Computed values

| formula | symmetry | case | functional | remark | result | experimental value |
|---|---|---|---|---|---|---|
| orthorhombic Cs₂SnPbBr₃Cl₃ | Pmmm, no. 47 | - | r2SCAN meta-GGA | - | hole eff. mass (directional harmonic avg.) 0.120 m_e | - |
| rhombohedral ordered RuGe₀.₂₅Si₀.₇₅ | R3, no. 146 | +1.5% uniaxial strain parallel to [0001] | HSE06@PBE | doubtful: the step to a band edge, which was taken from another method's bands, may not hold here | calculated band gap 0.25 eV | - |
| rhombohedral LiBiO₂ | R-3m, no. 166 | - | DFT (PBE) | - | mean atomic volume 13.8 Å³/atom | LiBiO2 (Ibam): volume = 14.51 Å³/atom (diffraction) |
| wurtzite aluminum arsenide | - | - | RPBE | - | mean atomic volume 24.0 Å³/atom | AlAs (F-43m): volume = 22.67 Å³/atom (diffraction) |
| InGa2N3 | P3m1 | +1% biaxial strain in the (0001) plane | PET-OMat-S (machine-learned potential) | - | mean atomic volume 13.4 Å³/atom | - |
| monoclinic Hf₂Ti₃VN₆ | Cm, no. 8 | +0.5% uniaxial strain parallel to [001] | DFT (PBEsol) | - | longest Hf–X distance (X = first-shell neighbor) 2.243 angstrom; mean strain normal to the load axis -0.121 % | - |
| orthorhombic AuGa₃ | Amm2, no. 38 | applied [010]–[100] shear of +4.5% | DFT (PBEsol) | - | average DOS within approximately ±0.2 eV of the Fermi level 0.365 states/eV per atom; average electron speed at the Fermi level 10.26 10⁵ m/s; strain energy 2.431 meV/atom; shearing stress 1.004 GPa | - |
| alpha-sodium metavanadate | C2/c, no. 15 | +2% (001) biaxial strain | DFT (PBE) | - | longest Na–X distance (X = first-shell neighbor) 2.737 angstrom; lattice strain perpendicular to the (001) planes -0.937 % | - |
| monoclinic TiPtS₂Se₂ | P2/m, no. 10 | keeping the SnPtS₂Se₂ lattice | rev-vdW-DF2 | - | Hill shear modulus 17.21 GPa; polycrystalline Young's modulus (Hill) 40.93 GPa | - |
| orthorhombic SnGeSi₂O₈ | Immm, no. 71 | applied [001]–[100] shear of +3% | MACE-MPA-0 (machine-learned potential) | - | strain energy 2.822 meV/atom; shearing stress 3.148 GPa | - |
| Li6MnCl8 | Fm-3m | - | PBE+U | - | calculated band gap 4.78 eV | - |
| monoclinic YSc₃InN₅ | Cm, no. 8 | - | PET-OMat-S (machine-learned potential) | - | mean atomic volume 12.5 Å³/atom | - |
| hexagonal YPt₅ | P6/mmm, no. 191 | keeping the YRh₅ lattice | DFT (PBEsol) | doubtful | average DOS within approximately ±0.2 eV of the Fermi level 0.576 states/eV per atom | - |
| wurtzite zinc oxide | - | - | DFT (PBEsol) | - | hole eff. mass (directional harmonic avg.) 0.391 m_e; Hill shear modulus 40.72 GPa; polycrystalline Young's modulus (Hill) 111.8 GPa; second-order elastic constant C11 204.7 GPa; second-order elastic constant C12 124.4 GPa | hole mass = 0.59 m_e (wurtzite, single value), shear modulus = 44.2 GPa (zincite, polycrystal, 298 K, 99% dense, ultrasonic interferometry), Young's modulus = 123.6 GPa (single crystal, 298 K), C11 = 209.7 GPa (single crystal), C12 = 121.1 GPa (single crystal, 300 K) |
| orthorhombic Ge₂SiC | Pmm2, no. 25 | at 7.5 GPa | DFT (PBE) | - | average DOS within approximately ±0.4 eV of the Fermi level 0.126 states/eV per atom | - |
| La3Cr5PbO14 | P321 | - | PBE+U | - | largest local magnetic moment (spin contribution) 2.920 μB | - |
| trigonal Na₂PdC₂ | P-3m1, no. 164 | +1.2% (0001) biaxial strain | WC | - | mean atomic volume 18.5 Å³/atom | - |
| rhombohedral In₂Al₅As₅Sb₂ | R3m, no. 160 | - | PET-OMat-S (machine-learned potential) | - | Hill shear modulus 30.02 GPa; polycrystalline Young's modulus (Hill) 76.35 GPa; second-order elastic constant C11 99.58 GPa; second-order elastic constant C12 34.56 GPa; second-order elastic constant C13 30.87 GPa; second-order elastic constant C33 109.8 GPa | - |
| ZrTaSi4 | F222 | +1% uniaxial strain along [001] | PET-MAD-S 1.6 (machine-learned potential) | - | strain energy 1.268 meV/atom; σ_uniaxial (tensile > 0) 2.717 GPa | - |
| rhombohedral Ti₂NbTa₂C₅ | R3m, no. 160 | -2.25% uniaxial deformation along [0001], cell otherwise fixed | r2SCAN meta-GGA | - | average DOS within approximately ±0.2 eV of the Fermi level 0.304 states/eV per atom; strain energy 9.980 meV/atom; σ_uniaxial (tensile > 0) -13.09 GPa | - |
| Zr2VWS8 | - | sheet | DFT-LDA | not the ground state; doubtful | spin polarization near EF 24.00 %; largest local magnetic moment (spin contribution) 0.789 μB | - |
| trigonal Pt₃Ni₄Ge₃Si | P3m1, no. 156 | -0.8% (0001) biaxial strain | DFT (PBEsol) | - | calculated band gap 0.00 eV | - |
| trigonal Ga₃Al₃P₅As | P3m1, no. 156 | +0.5% (0001) biaxial strain | DFT (PBEsol) | - | mean atomic volume 20.8 Å³/atom | - |
| α-Si3N4 | P31c | -1.2% uniaxial strain along [0001] | DFT-LDA | - | hole eff. mass (directional harmonic avg.) 1.293 m_e | - |
| rutile-type ZrO2 | P42/mnm | +1.2% biaxial strain in the (100) plane | HSE06@PBE | - | calculated band gap 5.44 eV | ZrO2 (phase not stated): band gap = 5.8 eV (gate oxide) |
| beta-quartz silica | - | +1.5% uniaxial strain parallel to [1-100] | DFT (PBE) | doubtful | hole eff. mass (directional harmonic avg.) 2.535 m_e | - |
| rhombohedral Mg₃Zn₄O₇ | R3m, no. 160 | +1% (11-20) biaxial strain | DFT (PBE) | - | lattice strain perpendicular to the (11-20) planes -0.805 % | - |
| hexagonal LaH₂F | P6/mmm, no. 191 | - | DFT (PBEsol) | - | lowest optical-branch frequency at the BZ center (negative for an imaginary mode) 46.31 cm-1; average high-frequency dielectric constant 3.985 | - |
| tetragonal PbGe₃ | P-4m2, no. 115 | - | r2SCAN+rVV10 | - | second-order elastic constant C33 87.21 GPa; second-order elastic constant C44 38.58 GPa; Poisson's ratio νH in the Hill approximation 0.260; speed of sound (longitudinal, polycrystalline) 3.841 km s⁻¹; aggregate shear-wave velocity VS 2.187 km s⁻¹; Debye temperature from elastic wave velocities 242.0 K | - |
| 1T-PtSe2 | P-3m1 | +2.4% uniaxial strain along [1-100] | PBE+D3(BJ) | - | mean atomic volume 19.9 Å³/atom | unstrained PtSe2 (P-3m1): volume = 20.18 Å³/atom (diffraction) |
| trigonal ordered Hf₀.₂₅Zr₀.₇₅N | P-3m1, no. 164 | - | revPBE | - | average DOS within approximately ±0.4 eV of the Fermi level 0.260 states/eV per atom | - |
| orthorhombic MnAl₂Te₄ | Fmm2, no. 42 | (001) plane strained biaxially by -2.4%, remaining dimensions unchanged | AM05+U | - | largest local magnetic moment (spin contribution) 4.471 μB | - |